We ran PBE+D3(BJ) on tetragonal SrSbSe2F (P4/nmm) ((001)-plane biaxial strain: -2.4%) and found that its lattice parameter along the a axis is 3.979 Å, its lattice constant c is 14.57 Å, its mass per unit volume is 5.565 g/cc, its average nearest-neighbor distance is 2.579 Å, its min. Sb–1NN distance is 2.550 Å and its maximum first-shell bond length around antimony is 2.550 Å. Experimentally, unstrained SrSbSe2F (P4/nmm) has a = 4.193, c = 14.214 Å (powder diffraction). We ran DFT (PBEsol) on cubic gold niobium selenide (Au3NbSe4) (P-43m) and found that its bulk modulus is 35 GPa. When columbite calcium metaniobate (under biaxial strain of +1.5% in the (001) plane, other dimensions fixed) is calculated with PET-MAD-S 1.6+D3(BJ) (machine-learned potential), the energy difference ΔE with respect to the unstrained lattice is 3.808 meV per atom and the half-trace of the in-plane stress tensor (compression negative) is 3.131 GPa. When monoclinic tin tungsten oxide (SnWO5) (Cm) ((001)-plane biaxial strain: +1.5%) is calculated with r2SCAN meta-GGA (remark: doubtful), the m_h* (harmonic average over directions) is 5.822 m₀. When orthorhombic GeSiCSn (Pmn21) (uniaxial strain ε = +2% along [001]) is calculated with HSE06 hybrid DFT, the calculated E_g (direct) is 0.893 eV. When orthorhombic copper zinc aluminum antimonide (CuZnAlSb2) (Pmmm) is calculated with r2SCAN meta-GGA (remark: doubtful: it includes the strain energy of another functional's geometry), the formation energy from the elements is 0.2 eV atom⁻¹. We ran HSEsol on a two-dimensional crystal of ordered In0.5Ga0.5S (using the InGaSe2 cell parameters) and found that its calculated band gap E_g is 2.1 eV. When orthorhombic GeZrO3 (Pnma) is calculated with MACE-MPA-0 (machine-learned potential), the volume per atom is 13 Å3/atom. We ran MACE-MPA-0+D3(BJ) (machine-learned potential) on H2O (C2221) and found that its formation energy from the elements is -1.2 eV atom⁻¹. In the lab, H2O (ice I (hexagonal), P63/mmc) shows a formation enthalpy of -292.72 kJ/mol (273 K). When monoclinic ordered Si0.5Ge2.5N4 (Pm) ((001)-plane biaxial strain: -3%) is calculated with r2SCAN meta-GGA, the volume per atom is 12 Å3/atom. We ran PBE+D3(BJ) on orthorhombic ordered VW0.5Mo0.5S4 (Pmm2) ((010)-plane biaxial strain: -3%) and found that its maximum first-shell bond length around molybdenum is 2.369 Å and its lattice strain Δd/d_0 of the (010) planes is 0.816 %. We ran PET-MAD-S 1.6 (machine-learned potential) on hexagonal strontium titanium zinc germanide (SrTiZn6Ge3) (P-6) and found that its elastic modulus C44 is 36.82 GPa. We ran DFT (PBEsol) on cubic MgSc2S4 (magnesium scandium sulfide) (Fd-3m) (using the MgIn2S4 cell parameters) and found that its average nearest-neighbor distance is 2.522 Å and its mean distance between the scandium site and the 6 closest atoms is 2.599 Å. We ran LAK on tetragonal lead aluminum hafnium oxide (PbAl2HfO6) (P4/mmm) (using the BaAl2HfO6 cell parameters) and found that its effective mass of electrons is 0.56 m₀. When tetragonal Ni-Cu-In compound Ni4CuIn5 (P4/m) is calculated with r2SCAN meta-GGA, the DOS within ~0.2 eV of E_F is 0.353 states/eV per atom. We ran DFT (PBEsol) on trigonal ordered WS0.5Se1.5 (P3m1) and found that its calculated E_g (direct) is 1.377 eV. When orthorhombic erbium titanium iron carbide (ErTiFe11C) (Imm2) is calculated with DFT (PBE) (remark: 4f levels left out), the calculated E_CBM − E_VBM over the mesh k-points only (may exceed the true E_g, taken as 0 if below 0.1 eV) is 0.00 eV. When rhombohedral ordered In0.5Ga0.25Al0.25Sb (R3m) (uniaxial strain ε = -1.5% along [11-20]) is calculated with r2SCAN meta-GGA, the energy difference ΔE with respect to the unstrained lattice is 1.642 meV per atom and the uniaxial stress (tension positive) is -1.082 GPa. We ran DFT (PBEsol) on defect chalcopyrite CdAl2S4 (I-4) and found that its calculated band gap E_g is 2.8 eV. When it is measured, the band gap is 3.82 eV (single crystal, 295 K, transmittance and reflectance). We ran DFT (PBEsol) on Nb4TaC2N3 (P-6m2) and found that its volume per atom is 11 Å3/atom. When HfTiN2 (Pmmn) (+1.5% biaxial strain in the (001) plane) is calculated with DFT (PBEsol), the maximum first-shell bond length around titanium is 2.219 Å and the lattice strain Δd/d_0 of the (001) planes is -0.987 %. We ran SevenNet-0 (machine-learned potential) on B2 ruthenium aluminide (Pm-3m) and found that its polycrystalline longitudinal sound velocity is 5.697 km/s, its polycrystalline shear wave velocity is 2.713 km/s and its θ_D^el is 380.6 K. When rhombohedral PbSb2S2Te2 (R-3m) is calculated with r2SCAN+rVV10+SOC, the volume per atom is 29 Å3/atom. When geikielite (magnesium titanate) (R-3) (-3% [11-20] uniaxial strain, lateral dimensions fixed) is calculated with DFT (PBEsol) (remark: doubtful: the k-points may have missed a band edge, or a crossing of bands), the effective mass of electrons is 3.53 m₀. When monoclinic iron niobium selenide (FeNbSe4) (Cm) ((100)-plane biaxial strain: -1%) is calculated with r2SCAN meta-GGA, the calculated band gap E_g is 0.0 eV. When B2 SiRu ((001)-plane biaxial strain: +0.8%) is calculated with AM05 (remark: without LO-TO splitting), the ω_max(Γ) is 240 1/cm. We ran DFT (PBE) on rhombohedral manganese tungsten fluoride (MnWF6) (R-3) and found that its volume per atom is 17 Å3/atom. We ran DFT (PBEsol) on ScInN2 (R-3m) (-1% biaxial strain in the (0001) plane) and found that its volume per atom is 12 Å3/atom. We ran WC on CoRu2O4 (Fd-3m) (remark: doubtful) and found that its DOS within ~0.4 eV of E_F is 1.341 states/eV per atom. When stishovite (SiO2) (P42/mnm) is calculated with DFT (PBE), the lattice parameter along the a axis is 4.238 Å, the lattice constant c is 2.691 Å, the mass per unit volume is 4.128 g/cc and the average nearest-neighbor distance is 1.774 Å. As measured, it has a = 4.177, c = 2.665 Å (single crystal, 297 K, single-crystal X-ray diffraction) and a density of 4.29 g/cm³ (stishovite, quenched, zero pressure). We ran DFT (PBEsol) on HfMoN2 (P-3m1) and found that its minimum optical phonon frequency ω_min at the Γ point (imaginary modes negative) is 157.0 1/cm. When trigonal Rb2Sb2Ni2O7 (P-3m1) is calculated with PBE+U, the lattice parameter along the a axis is 5.861 Å and the lattice constant c is 8.595 Å.